Mg3SnO4 [Pm-3m] by DFT (PBEsol) → DOS within ~0.2 eV of EF 0.073 states/eV per atom
SnGeSi₄ [No. 44] by GFN1-xTB (tight binding) → average volume per atom 23.9 Å3/atom
WMoS₃Se [No. 8], (100)-plane biaxial strain: -0.75% by HSE06@PBE → calculated direct band gap 1.940 eV
ordered Ge₀.₇₅Si₀.₂₅ [No. 187], +1% [0001] uniaxial strain by GW (G₀W₀@PBE) (remark: doubtful: the step to a band edge, which was taken from another method's bands, may not hold here) → calculated E_gap 0.54 eV
ordered In₀.₅Ga₀.₅N [No. 156], at a pressure of 6 GPa by DFT (PBE) → average volume per atom 13.4 Å3/atom
SnGePCl, 2D slab, under an in-plane biaxial strain of +1.5% by LAK → strain energy per atom 1.899 meV atom⁻¹, average in-plane stress (tensile positive) 0.800 N/m
Zr₂TiGeO₈ [No. 8] by PET-OMAD-S (machine-learned potential) → average volume per atom 13.1 Å3/atom
CdHgZnSe₃ [No. 44], -2.25% [100] uniaxial strain by MACE-MPA-0 (machine-learned potential) → average volume per atom 27.9 Å3/atom
AlTaO₄ [No. 13] by WC (remark: doubtful: it includes the strain energy of another functional's geometry) → total-energy difference E − E_P4̄m2 -181.1 meV atom⁻¹
In4Ga4SSe7 [P3m1] by PBE+D3(BJ) → average volume per atom 26.3 Å3/atom
ordered Zr₀.₄Ti₀.₆N [No. 166], at a pressure of 4.5 GPa by DFT (PBEsol) → average volume per atom 10.2 Å3/atom
L10 NiFe [P4/mmm], +2% uniaxial strain along [001] by DFT (PBEsol) → magnetic moment 1.58 μB/atom; vs observed: unstrained Fe0.5Ni0.5 (alloy, Fm-3m): saturation moment per atom = 1.69 μB (experimental value quoted from Swartzendruber et al.)